Calculated properties

Compound & Space group & Case & measured & Method & Remark & Result \\
\hline
ZnGa$_{2}$SSe$_{3}$ & P1 & $\mathrm{Ga_{i}}^{0}$ center, 35-atom cell & - & GGA-PBEsol & - & computed largest E$_{g}$ near the Fermi energy 1.341 eV; computed E$_{LUMO}$ − E$_{HOMO}$ 0.000 eV \\
Mg$_{2}$RuH$_{4}$ & Cmcm & $\mathrm{Li_{Mg}}$ center, 1 in 16 & - & HSE & doubtful: the cell isn't fully relaxed & computed largest E$_{g}$ near the Fermi energy 1.329 eV; computed E$_{LUMO}$ − E$_{HOMO}$ 0.000 eV \\
ZrTeS$_{4}$ & Pmn2$_{1}$ & $\mathrm{P_{S}}$ center (site 1 of 4), 1 in 16 & - & HSE06+D3(BJ) & - & computed largest E$_{g}$ near the Fermi energy 1.197 eV; computed E$_{LUMO}$ − E$_{HOMO}$ 0.000 eV \\
Hf$_{2}$Sn$_{2}$PtSe$_{10}$ & - & $\mathrm{As_{Se}}$ center (site 3 of 10) in a sheet, 10% As & - & HSE & - & computed largest E$_{g}$ near the Fermi energy 0.477 eV; computed E$_{LUMO}$ − E$_{HOMO}$ 0.000 eV \\
Bi2Se3O10 & C2/c & Mg substituting for Bi, 1 in 4 & - & HISS & - & computed largest E$_{g}$ near the Fermi energy 3.977 eV; computed E$_{LUMO}$ − E$_{HOMO}$ 1.790 eV; net magnetic moment of the simulation cell (spin only) 1 μB; maximum atom-resolved spin moment 0.253 μB \\
NaNb$_{3}$O$_{8}$ & Pmmn & $\mathrm{Ta_{Nb}}$ center (4-fold site), 1 in 12 & - & MGGAC & - & computed largest E$_{g}$ near the Fermi energy 3.255 eV; computed E$_{LUMO}$ − E$_{HOMO}$ 3.255 eV \\
A-type Y2O3 & P-3m1 & W substituting for Y, 1 in 18 & undoped Y2O3 (cubic, Ia-3): band gap = 5.6 eV & LDA (VWN) & - & computed largest E$_{g}$ near the Fermi energy 2.376 eV; computed E$_{LUMO}$ − E$_{HOMO}$ 0.829 eV \\
Y2In3Al3N8 & P-4 & neutral In vacancy (site 1 of 2), 32-atom cell & - & GGA-PBEsol & - & computed largest E$_{g}$ near the Fermi energy 0.305 eV; computed E$_{LUMO}$ − E$_{HOMO}$ 0.305 eV \\
SrInGeH & P3m1 & $\mathrm{As_{Ge}}$ center, 1 in 9 & - & HSE & - & computed largest E$_{g}$ near the Fermi energy 0.761 eV; computed E$_{LUMO}$ − E$_{HOMO}$ 0.000 eV \\
Sr4As2Te & I41/amd & neutral Te-on-As antisite, 28-atom cell & - & GGA-PBEsol & - & computed largest E$_{g}$ near the Fermi energy 1.091 eV; computed E$_{LUMO}$ − E$_{HOMO}$ 0.000 eV \\
Cd2Hg3Zn3S8 & P-4 & Sb substituting for Cd (site 1 of 2), 1 in 4 & - & HSE & - & computed largest E$_{g}$ near the Fermi energy 1.181 eV; computed E$_{LUMO}$ − E$_{HOMO}$ 0.000 eV \\
ZnInNO & Pca21 & neutral O vacancy, 32-atom cell & - & GGA-PBEsol & - & computed largest E$_{g}$ near the Fermi energy 1.041 eV; computed E$_{LUMO}$ − E$_{HOMO}$ 1.041 eV \\
Ag$_{2}$GeSSe$_{2}$ & Cmc2$_{1}$ & $\mathrm{Sb_{Ge}}$ center, 1 in 6 & - & HSE & - & computed largest E$_{g}$ near the Fermi energy 1.257 eV; computed E$_{LUMO}$ − E$_{HOMO}$ 0.000 eV \\
Cd$_{2}$Sn$_{3}$ZnO$_{6}$ & Cm & $\mathrm{Cd_{Sn}}^{0}$ center (site 3 of 3), 24-atom cell & - & r2SCAN+D3(BJ) & - & computed largest E$_{g}$ near the Fermi energy 0.459 eV; computed E$_{LUMO}$ − E$_{HOMO}$ 0.027 eV \\
Mn3WO6 & R3 & - & ordered moment = 4.2 μB (Ni3TeO6-type, for Mn, 5 K, neutron powder diffraction) & DD-RSH-CAM & - & computed largest E$_{g}$ near the Fermi energy 4.128 eV; computed E$_{LUMO}$ − E$_{HOMO}$ 4.128 eV; maximum atom-resolved spin moment 4.488 μB \\
Rb$_{2}$SbF$_{5}$ & Cmcm & $\mathrm{Ge_{Sb}}$ center, 1 in 4 & - & r²SCAN & doubtful & computed largest E$_{g}$ near the Fermi energy 2.224 eV \\